According to r²SCAN, monoclinic HfMoO4 (space group No. 12) has a formation energy per atom of -2.83 eV per atom.

At the Meep, on r²SCAN+rVV10 level, tetragonal BiIn4Te3 (space group No. 139) shows a contrast for dense lines and spaces on the mask of 94.1 % and a mask's best-focus shift between two pitches of 11.2 nm.

At the r²SCAN with independent particles and G0W0's gap level, tetragonal ordered MgTe0.75Se0.25 (space group No. 115) (gap: G0W0, wavelength: 589, thickness: 10000) shows a spread in the absorption edge across light polarizations of 0.10 eV, an absorption coefficient at 589 nm of 0.00 per μm, a theoretical maximum solar cell efficiency for a film 10000 nm thick of 0.064 %, a high-frequency dielectric constant ε∞ in the independent-particle approximation of 4.49 and an Abbe number Vd of 19.7.

According to Slack's formula on r²SCAN's elastic constants, tetragonal Al2GeS (space group No. 122) has a lattice thermal conductivity at room temperature from the Slack model of 8.5 W/(m K).

At the r²SCAN+rVV10 level, cubic ordered Sr0.75Ca0.25O (space group No. 221) shows a mass density of 4.69 g/cm^3, an energy relative to competing phases of 38 meV per atom and a crystal binding energy relative to isolated atoms of 5.49 eV per atom.

According to G₀W₀@r²SCAN, orthorhombic LaAuO3 (space group No. 57) has a calculated minimum direct gap minus fundamental gap from G0W0, excluding exciton binding of 0.00 eV.

At the r²SCAN level, L10 CoPt (space group P4/mmm) shows a max. atomic moment of 2.20 μ_B, a magnetic polarization J of 1.07 T, an abs(P(EF)) of 59 % and an energy gain of the FM state over the most stable alternative spin configuration of 25 meV per magnetic atom. When it is measured, the ordered moment is 1.7 μB (for Co, on a powder) and the net moment is 1.2 μB/atom.

According to r²SCAN, the (023) face of orthorhombic Hf4GaC2 (space group No. 63) has a surface energy per unit area of 2.15 J/m2.

According to rev-vdW-DF2, hexagonal CaB2C6 (space group No. 191) has a formation energy per atom of -0.19 eV per atom.

According to isotropic Eliashberg theory in PBEsol, orthorhombic CuS (space group No. 63) has a superconducting critical temperature Tc from the isotropic Eliashberg equations of 0.0 K. In the lab, it shows a superconducting temperature of 1.6 K.

According to HSE06, rhombohedral ZnInPS (space group No. 160) has a total magnetic moment per atom of 0.00 μB/atom.

According to r²SCAN+rVV10, orthorhombic CsLaZnTe3 (space group No. 63) has a total magnetic moment per atom of 0.00 μB/atom.

According to r²SCAN, monoclinic Sc4Se3S2 (space group No. 12) has a bulk resistivity at room temperature of 52.0 μΩ-cm.

At the r²SCAN level, GdCdSn (space group P-62m) shows a shear modulus of 26 GPa and a Young's modulus of elasticity of 69 GPa.

At the r²SCAN+rVV10 level, the (001) face of tetragonal Ba2Ca2P2O (space group No. 139) shows a surface energy per unit area of 0.44 J/m2.

At the r²SCAN level, the (221) face of cubic Ti2WPd (space group No. 225) shows a work function Φ of 4.03 eV.

At the Meep, on r²SCAN level, tetragonal SrN2 (space group No. 139) (gap: HSE06, wavelength: 365, period: 100, width: 30, height: 150) shows an extinction ratio of the wire grid at 365 nm of -5.4 dB and a WGP transmittance at 365 nm of 18 %.

According to HSE06, monoclinic Ni3(PO4)(P2O7) (space group No. 14) has a calculated lowest direct bandgap of 1.05 eV.

At the r²SCAN level, monoclinic Ca2BeN2 (space group No. 14) shows an electron density-of-states effective mass of 1.19 m_e, a hole DOS mass of 1.19 m_e, a smallest splitting between the lowest and next conduction bands near the conduction band minimum of 0.13 eV, an effective electron mass mn* in the direction of lowest mass of 0.94 m_e, an electron effective mass in the heaviest direction of 2.30 m_e and an absolute CBM offset between spin channels of 0.00 eV.

According to an optimally tuned hybrid with spin-orbit coupling, MgZnO2 (space group Pmc21) has a calculated band gap of 5.05 eV. When Mg0.5Zn0.5O (alloy) is measured, the band gap is 4.5 eV (film, metastable solid solution).

According to HSE06, O3-NaScO2 (space group R-3m) (temperature: 300) has a κL along the highest-κL direction (BTE, HSE06, 300 K) of 15.05 W/(m K), an average isotopically pure lattice thermal conductivity at room temperature (BTE, HSE06) of 12.24 W/(m K), a four-phonon scattering fraction for heat-carrying phonons at room temperature (BTE, HSE06) of 9.4 %, a MFP below which phonons contribute 50% of κ_lat at room temperature (HSE06, BTE) of 14.5 nm, a κph(300 K) along a from HSE06 Boltzmann transport calculations of 15.05 W/(m K) and a b-axis lattice thermal conductivity at room temperature (HSE06, phonon BTE) of 15.05 W/(m K).

At the r²SCAN level, orthorhombic LuRuH3 (space group No. 63) shows a calculated band gap of 0.00 eV.

According to Meep, on r²SCAN, orthorhombic SrNiGe2 (space group No. 63) has an extinction ratio of the wire grid at 193 nm of 17.6 dB and a WGP transmittance at 193 nm of 28 %.

According to r²SCAN+rVV10, the (100) face of defect chalcopyrite ZnGa2Se4 has a surface energy per unit area of 0.66 J/m2.

At the r²SCAN+rVV10 level, the (100) face of cubic NaTaN2 (space group No. 227) shows a VBM depth below vacuum of 4.03 eV.

At the r²SCAN level, the (103) face of orthorhombic HoWC2 (space group No. 62) shows a work function Φ of 3.47 eV.

At the PBEsol level, the (111) surface of Sc4Zn (space group C2/m) shows a surface energy per unit area of 1.31 J/m2.

At the the Boltzmann equation for a metal (on r²SCAN's electron-phonon coupling, with PBEsol's spin-orbit correction) level, rhombohedral Bi3Te4 (space group No. 166) shows an electron λ_mfp (300 K, r2SCAN, any SOC correction applied) of 1.7 nm, a phonon contribution to the electrical resistivity at room temperature at the r2SCAN level, with any spin-orbit coupling (SOC) correction included of 198.99 μΩ-cm, a r2SCAN square-wire resistivity ρ (w = 8 nm, T = 300 K, any SOC correction included) of 183.6 μΩ-cm, an electron Drude lifetime τD at room temperature from r2SCAN, with spin–orbit correction if any of 3.2 fs, a resistivity anisotropy ρ_max/ρ_min of 2.03 and an intrinsic (phonon-limited) resistivity along the easy transport direction at room temperature of 165.26 μΩ-cm.

According to r²SCAN+rVV10, α-PdSn2 has a total magnetic moment per atom of 0.00 μB/atom.

According to Boltzmann equation in r²SCAN, hexagonal CaY4Si3O13 (space group No. 173) has a ratio of coherence conductivity κc to total lattice thermal conductivity κL at room temperature (BTE with the r2SCAN functional) of 46.81 %, a r2SCAN Boltzmann-transport lattice thermal conductivity anisotropy (highest/lowest direction) at room temperature of 1.23, a lowest directional κL at room temperature (r2SCAN, phonon BTE) of 1.44 W/(m K), a ⟨Γ/ω⟩ (phonon BTE, r2SCAN, 300 K) of 3.75 % and a mean phonon thermal conductivity at room temperature calculated with the r2SCAN functional of 1.55 W/(m K).

According to phonons alone in r²SCAN, at 300 K, tetragonal HfPd6Sn (space group No. 123) has an electron MFP at room temperature from r²SCAN of 19.1 nm.

According to G₀W₀@r²SCAN, monoclinic NdYCl3 (space group No. 12) (start: r²SCAN) (remark: 4f levels left out) has a lowest direct QP gap from one-shot GW starting from r2SCAN of 1.42 eV and a r2SCAN-based G0W0 direct–fundamental gap difference of 0.10 eV.